DFT results

formula & space group & case & functional & remark & result & measured \\
\hline
TiAs (titanium arsenide) & Fm$\bar{3}$m & - & optB88-vdW & - & density of states within about 0.2 eV of the Fermi level 0.836 states/eV per atom; mean Fermi velocity 4.126 10⁵ m/s & - \\
ordered Mg$_{0.5}$Zn$_{0.5}$O & P$\bar{4}$m2 & - & LDA & - & volume 11.6 Å³/atom & - \\
Ca4AsI5 & I4/mmm & - & HSE06@PBE & - & computed band gap 2.89 eV & - \\
Sn2CGe & Cm & - & GGA-PBE & - & density of states within about 0.2 eV of the Fermi level 0.091 states/eV per atom & - \\
ordered RuGe$_{0.5}$Si$_{0.5}$ & P2$_{1}$/m & - & GGA-PBE & - & density 8.756 g/cm³; mean distance to the nearest neighbour 2.467 Å; lattice constant a 5.861 Å; lattice constant b 3.025 Å; lattice constant c 6.480 Å; β of the conventional cell 90.56 ° & - \\
HfTi7Si7Ge & Pm & +1.5% biaxial strain in the (001) plane & r²SCAN & - & longest distance from Ge to its first shell of neighbours 2.841 Å; strain normal to the (001) plane -0.768 % & - \\
HgHfNSb & P3m1 & - & PET-MAD-S 1.6 (machine-learned potential) & - & elastic constant C11 63.64 GPa; elastic constant C12 32.38 GPa; elastic constant C13 47.45 GPa; elastic constant C33 96.16 GPa; elastic constant C44 -2.59 GPa & - \\
MnHg$_{2}$Ga$_{2}$ & Fmmm & -2.4% (001) biaxial strain & GGA-PBE & not the ground state & net moment 0.21 μB/atom & - \\
ordered Ga$_{0.5}$Al$_{0.5}$P & P3m1 & -1.5% strain applied along the [0001] axis & LDA & - & static permittivity 11.4 & - \\
Pb$_{2}$SbI & P3m1 & - & PBEsol+D3(BJ) & - & volume 37.7 Å³/atom & - \\
Cu & Fm-3m & - & LDA & - & density of states within about 0.2 eV of the Fermi level 0.278 states/eV per atom; mean Fermi velocity 11.46 10⁵ m/s; shear modulus (Hill average) 65.78 GPa; Young's modulus (Hill average) 178.3 GPa; elastic constant C11 239.8 GPa; elastic constant C12 188.5 GPa & shear modulus 46 GPa (298 K, annealed), Young's modulus 124 GPa (bulk), C11 169 GPa (cubic, 298 K), C12 122.5 GPa (fcc, single crystal, listed beside 0 K calculations) \\
CoPdSi$_{2}$ & P2$_{1}$ & +1% biaxial strain parallel to (001), zero out-of-plane strain & MACE-MPA-0 (machine-learned potential) & - & energy relative to the unstrained cell 2.957 meV/atom; mean in-plane stress, positive in tension 3.631 GPa & - \\
NbMoN2 & P63/mmc & - & PET-OMAD-S (machine-learned potential) & - & shear modulus (Hill average) 211.3 GPa; Young's modulus (Hill average) 518.9 GPa; elastic constant C11 547.2 GPa; elastic constant C12 180.7 GPa; elastic constant C13 180.8 GPa; elastic constant C33 697.9 GPa & - \\
Hf2WMo3N6 & P3m1 & +0.8% uniaxial strain along [0001] & r²SCAN+rVV10 & - & density of states within about 0.4 eV of the Fermi level 0.386 states/eV per atom & - \\
zinc-blende AlAs & F-43m & -2% biaxial strain in the (001) plane & GGA-PBE & - & computed smallest direct gap 1.825 eV & unstrained AlAs (zincblende, F-43m): smallest direct gap 3.03 eV (300 K, excitonic gap, photoluminescence) \\
ZB gallium arsenide & - & -1% (110) biaxial strain & CHGNet 0.3.0 (machine-learned potential) & - & volume 23.5 Å³/atom & unstrained GaAs (F-43m): volume 22.59 Å³/atom (diffraction) \\
η-diiron carbide & - & +3% (100) biaxial strain & BLYP & - & net moment 1.07 μB/atom & unstrained Fe2C (ε): saturation moment per atom 1.15 μB \\
trigonal tin molybdenum rhenium sulfide SnMo2ReS8 & P3m1 & - & LDA & doubtful: it includes the strain energy of another functional's geometry & energy of formation -0.79 eV/atom & - \\
ZrGeSi$_{2}$O$_{8}$ & Cmm2 & - & SevenNet-0+D3(BJ) (machine-learned potential) & without LO-TO splitting & top optical phonon 879 cm-1 & - \\
Ca$_{2}$Fe$_{2}$OS$_{2}$F$_{2}$ & I4/mmm & - & PW91 & - & computed band gap 0.00 eV & - \\
Pb$_{2}$TiSnO$_{6}$ & P4/mmm & - & MACE-MPA-0 (machine-learned potential) & without LO-TO splitting & top optical phonon 704 cm-1 & - \\
Li$_{7}$AgO$_{4}$ & P$\bar{4}$3m & - & PBE+D3(BJ) & - & mean electron mass 0.54 m_e & - \\
Zn$_{2}$BiBr & R$\bar{3}$m & - & r²SCAN & - & density 7.016 g/cm³; mean distance to the nearest neighbour 2.871 Å; lattice constant a 4.105 Å; lattice constant c 20.42 Å; mean distance from the Bi site to its 6 nearest neighbours 2.820 Å & - \\
ordered Sn$_{0.5}$Si$_{0.5}$O$_{2}$ & Cmmm & -0.5% strain applied along the [001] axis & GGA-PBE & - & volume 10.2 Å³/atom & - \\
SrBiCuS$_{3}$ & Cmcm & - & GGA-PBEsol & - & computed smallest direct gap 1.496 eV & - \\
GeGa2Te4 & R-3m & - & LDA & - & density of states within about 0.2 eV of the Fermi level 0.495 states/eV per atom & - \\
CoNiGeSi & P4mm & lattice fixed to that of PtNiGeSi & LDA & - & net moment 0.01 μB/atom & - \\
InAlPSb & Pmm2 & - & PET-OMat-S (machine-learned potential) & without LO-TO splitting & top optical phonon 352 cm-1 & - \\
Mo$_{3}$Fe$_{3}$AlGe & Pm & - & SCAN & - & density of states within about 0.2 eV of the Fermi level 0.534 states/eV per atom; spin polarisation near the Fermi level -9.91 %; largest spin moment on one atom 2.552 μB & - \\
Gd$_{2}$O$_{2}$Se (gadolinium oxyselenide) & P$\bar{3}$m1 & -0.75% strain applied along the [0001] axis & SevenNet-l3i5+D3(BJ) (machine-learned potential) & - & energy relative to the unstrained cell 0.412 meV/atom; uniaxial stress, positive in tension -0.985 GPa & - \\
MnRu & Pm-3m & - & GGA-PBEsol & without LO-TO splitting & top optical phonon 232 cm-1 & - \\
Ti$_{4}$CP & I$\bar{4}$m2 & - & GGA-PBEsol & - & density of states within about 0.2 eV of the Fermi level 0.802 states/eV per atom & - \\